Compound  Symmetry  Functional  Remark  Calculated band gap Eg [eV]  measured
BaO6Sr2W  R3  DFT-HSE06  -  4.53  -
Cl6LiTi2  P-1  r2SCAN+rVV10  -  0.40  -
Tl2ZnCl4  I-42m  an optimally tuned hybrid with spin-orbit coupling  -  3.86  -
Al2Ca2Se5  P2_1  DFT-HSE06  -  3.36  -
Al2CdNa2Te5  C2  HSEsol  -  2.55  -
GeMgO6Te  P312  DFT-PBEsol  -  2.62  -
CsF4H3  R3c  an optimally tuned hybrid with spin-orbit coupling  -  13.02  -
Ca2PdI2  P-3m1  DD-r2SCANH with spin-orbit coupling  -  1.45  -
RaSrTe4  I422  DFT-HSE06  -  1.10  -
KO8S2Sc  R-3m  PBE0  -  7.11  -
LiAuS  Cmcm  HSE06 with spin-orbit coupling  -  2.39  -
La6NiSn2  Immm  DFT-r2SCAN  -  0.00  -
NaBO2  P21/c  DFT-r2SCAN  -  5.25  -
B3Ir2Pd  P6_3/mmc  DFT-r2SCAN  -  0.00  -
PbLuAgF6  Imm2  DFT-HSE06  -  5.15  -
NSeTa  Pmmn  DFT-HSE06  -  0.67  -
K4Nb2S11  C2  DFT-HSE06  -  2.38  -
Tm(OH)3  P1  DFT-HSE06  4f levels left out  6.70  -
BeSiZr  P-6m2  DFT-r2SCAN  -  0.00  -
Br4SeTi2  C2/m  r2SCAN+U+rVV10  -  1.71  -
CaF2  Fm-3m  DFT-PBE  -  7.14  band gap 12.0 eV
Na2CuFe2O6  P312  DFT-r2SCAN  -  0.29  -
Al7Pt2Rh4  P-1  DFT-r2SCAN  -  0.00  -
LaIr2BeB  Fdd2  DFT-PBE  -  0.00  -